Q: What does DFT (PBE) give for SnSi7C8 (R3m, rhombohedral) (+1% uniaxial strain along [11-20])?
A: The mean transverse strain ε_trans is -0.153 %.

Q: What does DFT (PBEsol) give for Sn3Ge3N8 (Pm)?
A: The electron effective mass m* is 0.14 m_0.

Q: What does LAK give for BaHg2PAs (P4mm, tetragonal)?
A: The density of states within about 0.2 eV of the Fermi energy is 0.090 states/eV per atom.

Task: estimate the PET-MAD-S 1.6 (machine-learned potential) result for lutetium niobate (LuNbO4) (P-4m2, tetragonal).
Answer: mean atomic volume 11.0 Å3/atom

Task: estimate the DFT-LDA result for Y2NF2Br (P-6m2, hexagonal) (at 3 GPa).
Answer: volume change -2.942 %

Q: What does r2SCAN meta-GGA give for TiTaC2 (P4/mmm, tetragonal) (+2% uniaxial strain along [100])?
A: The mean atomic volume is 10.8 Å3/atom.

Task: estimate the r2SCAN meta-GGA result for manganese (Mn) (Fm-3m, cubic).
Answer: mean atomic volume 10.5 Å3/atom
When Mn (I-43m) is measured, the volume is 12.20 Å³/atom (diffraction).

Task: estimate the DFT (PBEsol) result for Mn3Ni (Pm-3m, cubic) (remark: doubtful).
Answer: density of states within about 0.2 eV of the Fermi energy 1.348 states/eV per atom, average electron speed at the Fermi level 2.720 10⁵ m/s, G_VRH 157.9 GPa, Hill-averaged Young's modulus 402.5 GPa, second-order elastic constant C11 429.0 GPa and second-order elastic constant C12 231.4 GPa

Task: estimate the SevenNet-0 (machine-learned potential) result for BaCaRu2O6 (I-42m, tetragonal).
Answer: softest optical mode frequency at q = 0 (negative if unstable) -98.68 cm^-1

Task: estimate the PET-MAD-S 1.6 (machine-learned potential) result for Ta2W2C3N (Fmm2, orthorhombic).
Answer: mean atomic volume 10.8 Å3/atom

Q: What does revPBE give for ScInN2 (R-3m) (-1.5% uniaxial strain along [0001])?
A: The calculated electronic band gap is 2.02 eV.

Task: estimate the DFT (PBEsol) result for TiTaO4 (Cmmm, orthorhombic) (+1% biaxial strain in the (100) plane).
Answer: mean atomic volume 11.3 Å3/atom

Task: estimate the DFT (PBE) result for Zr2TiN3 (C2/m) (-0.8% uniaxial strain along [010]).
Answer: density of states within about 0.4 eV of the Fermi energy 0.374 states/eV per atom, energy relative to the unstrained structure 0.826 meV per atom and uniaxial stress (+ tensile, − compressive) -2.877 GPa

Task: estimate the GLLB-SC result for HfSnO4 (Cmmm) (-2.4% uniaxial strain along [001]).
Answer: calculated E_g^dir 4.991 eV

Q: What does PET-OMat-S (machine-learned potential) give for GeSi3 (P3m1, trigonal) (-1.2% biaxial strain in the (0001) plane) (remark: without LO-TO splitting)?
A: The top zone-centre optical mode is 496 cm^-1.
In the lab, Si0.75Ge0.25 (diamond-type random alloy, Fd-3m) shows a highest zone-centre phonon of 502 cm⁻¹ (film, 300 K, Raman scattering).

Q: What does RPBE give for FeCo2Pt2 (I4/mmm, tetragonal) (on the lattice of FeCo2Ni2)?
A: The density of states within about 0.2 eV of the Fermi energy is 1.161 states/eV per atom, the spin polarisation in the vicinity of the Fermi level is -26.95 % and the largest atomic spin magnetic moment is 2.415 μB.

Task: estimate the MEAM (force field) result for PdNi (P-6m2, hexagonal) (+1.5% biaxial strain in the (10-10) plane).
Answer: energy relative to the unstrained structure 5.098 meV per atom and avg. in-plane stress (+ = tension) 4.020 GPa

Q: What does DFT (PBE) give for lithium hexafluoromanganate(IV) (Li2MnF6) (P-31c, trigonal) (spins ferromagnetic)?
A: The largest atomic spin magnetic moment is 2.719 μB.

Task: estimate the DFT (PBE) result for GeSi2O6 (C2, monoclinic) (+2.4% uniaxial strain along [100], other dimensions held).
Answer: nearest-neighbor distance averaged over all atoms 1.645 Å, minimum distance from Si to its nearest neighbors 1.627 Å and maximum distance from Si to its first-shell neighbors 1.637 Å

Task: estimate the DFT (PBE) result for EuSnN2 (P3m1) (remark: doubtful: the average over energy may be far from the value at the Fermi level itself, and can even change the other way).
Answer: density of states within about 0.2 eV of the Fermi energy 1.084 states/eV per atom

Task: estimate the PET-OMat-S (machine-learned potential) result for Na2ZnBr4 (Pnma, orthorhombic) (-0.8% biaxial strain in the (001) plane).
Answer: mean atomic volume 31.1 Å3/atom
Experimentally, unstrained Na2ZnBr4 (Pnma) has a volume of 29.81 Å³/atom (diffraction).

Q: What does DFT-LDA give for ZrIr4Ga (F-43m)?
A: The formation enthalpy is -0.25 eV/atom.

Q: What does DFT (PBEsol) give for Cd3ZnS4 (Cm) (+1.2% uniaxial strain along [100])?
A: The directionally averaged hole effective mass (harmonic mean) is 0.343 m_0, the energy relative to the unstrained structure is 0.570 meV per atom and the uniaxial stress (+ tensile, − compressive) is 0.718 GPa.

Task: estimate the RPBE result for ferroelectric LiNbO3 (R3c) (remark: doubtful: it includes the strain energy of another functional's geometry).
Answer: formation enthalpy -2.46 eV/atom
As measured, it has a formation enthalpy of -1342 kJ/mol, or -2.782 eV/atom (rhombohedral, powder, 298 K, oxide melt solution calorimetry with thermochemical cycle).